Simulation summary

Ba₃Nb₄O₁₂ (space group Im-3m) by r2SCAN, from the optical spectrum -> ωp,intra 3.59 eV
Sc3PdGa3 (space group C2/m) by r2SCAN, from the optical spectrum -> ωp,intra 2.82 eV
InSn₃ (space group I4/mmm) by r2SCAN, from the optical spectrum -> ωp,intra 10.17 eV
ThCu₂Sn₂ (space group P4/nmm) by r2SCAN, from the optical spectrum -> ωp,intra 3.12 eV
HfAl₄C₄ (space group P-3m1) by r2SCAN, from the optical spectrum -> ωp,intra 1.82 eV
Tb₄GeTe₃ (space group Cmmm) by r2SCAN, from the optical spectrum -> ωp,intra 3.57 eV
HfN (space group P63/mmc) by r2SCAN, from the optical spectrum -> ωp,intra 2.55 eV; vs observed: HfN (Fm-3m): plasma energy 7.3 eV (film, 295 K, Drude-Lorentz fit to published optical spectra)
ErFeSi (space group P4/nmm) by r2SCAN, from the optical spectrum -> ωp,intra 2.76 eV
LaReN₃ (space group R-3c) by r2SCAN, from the optical spectrum -> ωp,intra 5.33 eV
Mg₅Zn₆ (space group Cmmm) by r2SCAN, from the optical spectrum -> ωp,intra 6.82 eV
Y₃BCl₃ (space group I4₁32) by r2SCAN, from the optical spectrum -> ωp,intra 1.99 eV
Fe4Zn5 (space group I4/mmm) by r2SCAN, from the optical spectrum -> ωp,intra 6.53 eV